First-principles data

Within HSE06, tetragonal WTi$_{2}$Al [P4$_{2}$/mmc, no. 131] is found to have a DOS near E$_{F}$ (about ±0.2 eV) of 1.204 states/eV per atom.
Within vdW-DF2, LaY3Sb2Se2 [Pm] (-1.5% biaxial strain in the (100) plane) is found to have a DOS near E$_{F}$ (about ±0.2 eV) of 0.496 states/eV per atom, an elastic strain energy of 3.763 meV/atom and an average in-plane normal stress (+ tensile, − compressive) of -1.327 GPa.
Within rVV10+SOC, rhombohedral Ca$_{2}$CuZn [R3m, no. 160] is found to have a DOS near E$_{F}$ (about ±0.2 eV) of 0.671 states/eV per atom.
Within MGGAC, rhombohedral Co$_{2}$PdSn$_{4}$ [R$\bar{3}$m, no. 166] is found to have a DOS near E$_{F}$ (about ±0.2 eV) of 0.557 states/eV per atom.
LiO8 [C2] (-1.6% biaxial strain in the (001) plane) was studied in MS2, where its DOS near E$_{F}$ (about ±0.2 eV) equals 0.262 states/eV per atom.
Within r2SCAN, rhombohedral Ir$_{4}$Ni [R$\bar{3}$m, no. 166] ((0001)-plane biaxial strain: -3%) is found to have a DOS near E$_{F}$ (about ±0.2 eV) of 1.083 states/eV per atom, an elastic strain energy of 64.73 meV/atom and an average in-plane normal stress (+ tensile, − compressive) of -27.29 GPa.
tetragonal NbAg$_{2}$Cu [P4/mmm, no. 123] (at the lattice parameters of NbRu$_{2}$Cu) was studied in PBEsol+SOC (remark: doubtful: a missing or small moment may come from starting with too little spin, or none), where its DOS near E$_{F}$ (about ±0.2 eV) equals 1.724 states/eV per atom.
hexagonal TaPdS$_{2}$ [P$\bar{6}$m2, no. 187] was studied in OFR2, where its DOS near E$_{F}$ (about ±0.2 eV) equals 0.532 states/eV per atom and its avg. Fermi velocity v$_{F}$ equals 3.465 10⁵ m/s.
hexagonal HfPdGa [P$\bar{6}$m2, no. 187] was studied in PBEsol+SOC, where its DOS near E$_{F}$ (about ±0.2 eV) equals 0.600 states/eV per atom and its avg. Fermi velocity v$_{F}$ equals 4.604 10⁵ m/s.
Within HSEsol, MgZrZnSn [Pmmm] is found to have a DOS near E$_{F}$ (about ±0.2 eV) of 0.271 states/eV per atom and an avg. Fermi velocity v$_{F}$ of 7.738 10⁵ m/s.
Heusler NbCo$_{2}$Al [Fm$\bar{3}$m, no. 225] (under +1.5% shear between [001] and [110]) was studied in PBEsol+SOC, where its DOS near E$_{F}$ (about ±0.2 eV) equals 0.359 states/eV per atom, its highest spin moment of any atom equals 1.004 μ_B and its highest atom-resolved orbital moment m$_{L}$ in absolute value equals 0.036 μ_B. As measured, unstrained NbCo2Al (Fm-3m) has an ordered moment of 0.67 μB (for Co).
tetragonal PbSnAs$_{2}$ [I$\bar{4}$2d, no. 122] was studied in optB88-vdW, where its DOS near E$_{F}$ (about ±0.2 eV) equals 0.150 states/eV per atom.
InPb [P4/mmm] was studied in HISS, where its DOS near E$_{F}$ (about ±0.2 eV) equals 0.427 states/eV per atom and its avg. Fermi velocity v$_{F}$ equals 14.31 10⁵ m/s.
Within HISS, tetragonal Hf$_{2}$RhAu$_{3}$ [P4mm, no. 99] (uniaxial strain ε = +0.5% along [110]) is found to have a DOS near E$_{F}$ (about ±0.2 eV) of 0.324 states/eV per atom, an elastic strain energy of 0.396 meV/atom and a stress along the uniaxial loading direction (positive for tension) of 1.391 GPa.
tetragonal HfTiZn [P4/nmm, no. 129] was studied in r2SCAN, where its DOS near E$_{F}$ (about ±0.2 eV) equals 0.810 states/eV per atom.
monoclinic BaO$_{4}$ [P2/m, no. 10] (at the lattice parameters of CaO$_{4}$) was studied in LDA, where its DOS near E$_{F}$ (about ±0.2 eV) equals 0.760 states/eV per atom.
Within PBEsol, tetragonal BaCaSb$_{2}$N$_{2}$ [P$\bar{4}$m2, no. 115] (remark: doubtful) is found to have a DOS near E$_{F}$ (about ±0.2 eV) of 0.392 states/eV per atom.
Within optB88-vdW, Sc2GaAl3 [Pmm2] is found to have a DOS near E$_{F}$ (about ±0.2 eV) of 0.390 states/eV per atom.
orthorhombic RhAl$_{2}$ [Cmcm, no. 63] was studied in LDA, where its DOS near E$_{F}$ (about ±0.2 eV) equals 0.264 states/eV per atom.
cubic IrRhZnGa [F$\bar{4}$3m, no. 216] was studied in r2SCAN+SOC, where its DOS near E$_{F}$ (about ±0.2 eV) equals 0.244 states/eV per atom and its avg. Fermi velocity v$_{F}$ equals 8.904 10⁵ m/s.
Within HSE06, monoclinic CaCu$_{2}$Sn$_{2}$ [C2/m, no. 12] is found to have a DOS near E$_{F}$ (about ±0.2 eV) of 0.280 states/eV per atom, a Voigt–Reuss–Hill shear modulus of 31.07 GPa, a Hill Young's modulus E$_{H}$ of 80.21 GPa, a ν (Hill average) of 0.291, a speed of sound (longitudinal, polycrystalline) of 4.100 km/s and a S-wave velocity of the polycrystalline material of 2.228 km/s.
Within r2SCAN, ZrIrPtZn [I-4m2] is found to have a DOS near E$_{F}$ (about ±0.2 eV) of 0.292 states/eV per atom, an avg. Fermi velocity v$_{F}$ of 7.796 10⁵ m/s, a direction-averaged Drude plasma frequency of 5.509 eV, a bare in-plane plasma frequency ω$_{p}$,ab of 3.426 eV, a c-axis unscreened plasma energy of 8.219 eV and a directionally averaged resistivity–mean free path product of 13.20 10⁻¹⁶ Ω m².
Sc2ZrGaC [P4/mmm] (on the lattice of Sc2TiGaC) was studied in WC, where its DOS near E$_{F}$ (about ±0.2 eV) equals 0.386 states/eV per atom.
tetragonal Ru$_{3}$Al$_{5}$ [P4mm, no. 99] was studied in r2SCAN, where its DOS near E$_{F}$ (about ±0.2 eV) equals 0.560 states/eV per atom.